compound	space group	case	functional	remark	result	experiment
BaFe2Al9	P6/mmm	-1% biaxial strain in the (0001) plane	PET-MAD-S 1.6 (machine-learned potential)	-	cell volume per atom 18 A^3/atom	-
WMoO6	P4/mmm	-	r2SCAN	-	calculated minimum vertical band gap 0.537 eV	-
ZrTiN2Br2	Pmm2	-	PBE+D3(BJ)	-	mass density 4.580 g/cm3; mean nearest-neighbour distance 2.260 Å; a 3.479 Å; lattice constant b 4.014 Å; c 8.485 Å; mean Br-site bond distance (CN = 2) 2.680 Å	-
WMo3Te8	P-6m2	+3% uniaxial strain along [0001]	rev-vdW-DF2	-	mh* (harmonic average over directions) 0.655 m0; strain energy per atom 2.445 meV atom⁻¹; uniaxial stress σ (positive in tension) 1.037 GPa	-
WTiO4	P-421m	-	CHGNet 0.3.0 (machine-learned potential)	doubtful: it relaxed to a cell whose proportions differ from the given one's by over 8%	cell volume per atom 12 A^3/atom	-
2H-WTe2	P63/mmc	-	r2SCAN	-	calculated minimum vertical band gap 1.107 eV	-
AlTaO4	Cmmm	-	r2SCAN	-	mh* (harmonic average over directions) 1.635 m0	-
WSiO4	I-4m2	-	PW91	doubtful	mh* (harmonic average over directions) 2.421 m0	-
LiGa	Fd-3m	-	r2SCAN	-	B0 50 GPa	-
open-framework Si (Si24)	Cmcm	-	PET-OMat-S (machine-learned potential)	without LO-TO splitting	ω_max(Γ) 510 1/cm	Si (diamond cubic, Fd-3m): highest zone-centre phonon = 520 cm⁻¹ (single crystal, micro-Raman)
NiCu	Pm-3m	-	PBE	-	magnetic moment per atom 0.1 Bohr magnetons per atom	-
Al2NP	Ima2	-	PET-OMat-S (machine-learned potential)	-	polycrystalline longitudinal sound velocity 8.447 km s⁻¹; polycrystalline shear wave velocity 4.764 km s⁻¹; Debye temperature from elastic constants 636.5 K	-
VTi3Si4	Pmmm	-	PBEsol	-	first-shell V bond distance (max.) 2.793 Å	-
KSr2AsI2	P-6m2	on the lattice of RbSr2AsI2	PBE	-	calculated band gap Eg 0.9 eV	-
galena (PbS)	Fm-3m	+1% uniaxial strain along [110]	PBEsol	-	cell volume per atom 26 A^3/atom	unstrained PbS (Fm-3m): volume = 25.86 Å³/atom (120 K, diffraction)
MoFeCuIn	P4mm	-	PBE	-	calculated band gap Eg 0.0 eV	-
ZrTi2V2N5	Immm	+1% biaxial strain in the (001) plane	PBE	-	first-shell Ti bond distance (max.) 2.222 Å; relative change in the (001) interplanar spacing -0.665 %	-
TiTa2NbN4	P2/m	-	PET-OMAD-S (machine-learned potential)	-	cell volume per atom 10 A^3/atom	-
VCl	Fm-3m	-	r2SCAN	not the ground state	formation energy per atom -0.3 eV atom⁻¹	-
NbW2	I4/mmm	+1.6% biaxial strain in the (001) plane, other dimensions held	PBE	-	calculated band gap Eg 0.0 eV	-
NaCoF4	Cmmm	-	HSEsol	-	magnetic moment per atom 0.7 Bohr magnetons per atom	-
HfZrTiN3	P3m1	-	PBEsol	-	cell volume per atom 11 A^3/atom	-
Mo2BC	I-4m2	-2% biaxial strain in the (001) plane	PBEsol	-	relative change in the (001) interplanar spacing 4.532 %	-
In2GaAlS6	P-6m2	at 2 GPa	HSE06@PBE	-	calculated band gap Eg 1.4 eV	-